DFT results

1. F8Mg3Pb (space group Pm-3m): PBEsol+D3 softest optical mode frequency at q = 0 (negative if unstable) -155.3 cm⁻¹
2. CNb (space group P-6m2), on the lattice of NbN: PBE softest optical mode frequency at q = 0 (negative if unstable) 523.1 cm⁻¹
3. BiLiSe3 (space group R-3c): MACE-MPA-0 (machine-learned potential) (remark: doubtful: it relaxed to a cell whose proportions differ from the given one's by over 8%) softest optical mode frequency at q = 0 (negative if unstable) -70.08 cm⁻¹
4. Al6Co7Ti4 (space group Im-3m): MACE-MPA-0 (machine-learned potential) softest optical mode frequency at q = 0 (negative if unstable) 48.62 cm⁻¹
5. As2GaIn (space group P3m1), +0.8% biaxial strain in the (0001) plane: PBEsol softest optical mode frequency at q = 0 (negative if unstable) 35.72 cm⁻¹
6. Ga2NP (space group P3m1): PBE softest optical mode frequency at q = 0 (negative if unstable) 91.37 cm⁻¹
7. BaFe2O6Sn (space group R32): rigid-ion Morse (force field) softest optical mode frequency at q = 0 (negative if unstable) -182.2 cm⁻¹
8. InS, sheet: rev-vdW-DF2 softest optical mode frequency at q = 0 (negative if unstable) 46.28 cm⁻¹
9. AlNbRu2 (space group P4/mmm), +2.25% shear strain between [110] and [001]: revPBE softest optical mode frequency at q = 0 (negative if unstable) 149.1 cm⁻¹
10. trigonal Se (space group P3221): PBE+D3(BJ) softest optical mode frequency at q = 0 (negative if unstable) 125.8 cm⁻¹
11. Na2Pt (space group P63/mmc), +1.5% biaxial strain in the (10-10) plane: PBE softest optical mode frequency at q = 0 (negative if unstable) -25.05 cm⁻¹
12. FH2La (space group P6/mmm), +1.6% uniaxial strain along [11-20]: SevenNet-0 (machine-learned potential) softest optical mode frequency at q = 0 (negative if unstable) 53.09 cm⁻¹
13. Ga2InN6Sc3 (space group P3m1): PET-OMat-S+D3(BJ) (machine-learned potential) softest optical mode frequency at q = 0 (negative if unstable) 70.36 cm⁻¹
14. AsB2Sb (space group P-4m2): PBEsol softest optical mode frequency at q = 0 (negative if unstable) 153.4 cm⁻¹
15. As4Ge3 (space group I-43d), -1.6% biaxial strain in the (001) plane: r2SCAN softest optical mode frequency at q = 0 (negative if unstable) 52.17 cm⁻¹
16. CSi3 (space group R3m): GFN1-xTB (tight binding) (remark: doubtful: it relaxed to a cell whose proportions differ from the given one's by over 8%) softest optical mode frequency at q = 0 (negative if unstable) 133.5 cm⁻¹
17. CdS2Zn (space group P-4m2): PBEsol softest optical mode frequency at q = 0 (negative if unstable) 67.22 cm⁻¹, n_∞ (orientational average) 2.515
18. PtS2 (space group P-3m1): GFN1-xTB (tight binding) softest optical mode frequency at q = 0 (negative if unstable) -264.8 cm⁻¹
19. CuPtTiW (space group P4mm): PET-OMat-S (machine-learned potential) softest optical mode frequency at q = 0 (negative if unstable) 106.0 cm⁻¹
20. BrClCuLi (space group P3m1): r2SCAN softest optical mode frequency at q = 0 (negative if unstable) 37.89 cm⁻¹
21. MgCdNF (space group P3m1): PET-OMat-S (machine-learned potential) softest optical mode frequency at q = 0 (negative if unstable) 70.40 cm⁻¹
22. BGa2N4Y (space group P3m1): PET-MAD-S 1.6 (machine-learned potential) softest optical mode frequency at q = 0 (negative if unstable) -156.0 cm⁻¹
23. D022 Ga3Nb: PBEsol softest optical mode frequency at q = 0 (negative if unstable) 101.7 cm⁻¹
24. SeTeZn2 (space group P-4m2), +2% uniaxial strain along [110]: PBE softest optical mode frequency at q = 0 (negative if unstable) 52.85 cm⁻¹
25. GeN8Sn5 (space group I-4): PBE softest optical mode frequency at q = 0 (negative if unstable) 80.12 cm⁻¹
26. GaInP2 (space group P3m1), +1.2% biaxial strain in the (0001) plane: r2SCAN softest optical mode frequency at q = 0 (negative if unstable) 68.12 cm⁻¹
27. BiCsF6 (space group R-3), +1% biaxial strain in the (0001) plane: PBE softest optical mode frequency at q = 0 (negative if unstable) 36.36 cm⁻¹, mean electronic dielectric constant ε_∞ 2.171, n_∞ (orientational average) 1.473, extraordinary minus ordinary refractive index 0.015
28. AuLi (space group P63/mmc), on the lattice of AuSn: PBEsol softest optical mode frequency at q = 0 (negative if unstable) 66.23 cm⁻¹
29. GePt4Si3 (space group R3m): MACE-MPA-0 (machine-learned potential) softest optical mode frequency at q = 0 (negative if unstable) -66.65 cm⁻¹
30. tetragonal CsO2 (space group I4/mmm), -1% biaxial strain in the (001) plane: r2SCAN softest optical mode frequency at q = 0 (negative if unstable) 143.8 cm⁻¹
31. AgAl9IrRu (space group P4mm): MACE-MPA-0 (machine-learned potential) softest optical mode frequency at q = 0 (negative if unstable) 40.59 cm⁻¹
32. O6Pb2TiZr (space group Pmm2): PBE softest optical mode frequency at q = 0 (negative if unstable) 45.21 cm⁻¹, mean electronic dielectric constant ε_∞ 6.145, n_∞ (orientational average) 2.479 [experimental value: PbZr0.5Ti0.5O3 (alloy, P4mm): refractive index 2.54 (film, ellipsometry at 633 nm); PbZr0.5Ti0.5O3 (perovskite, P4mm): electronic permittivity 5.64 (film, spectroscopic ellipsometry)]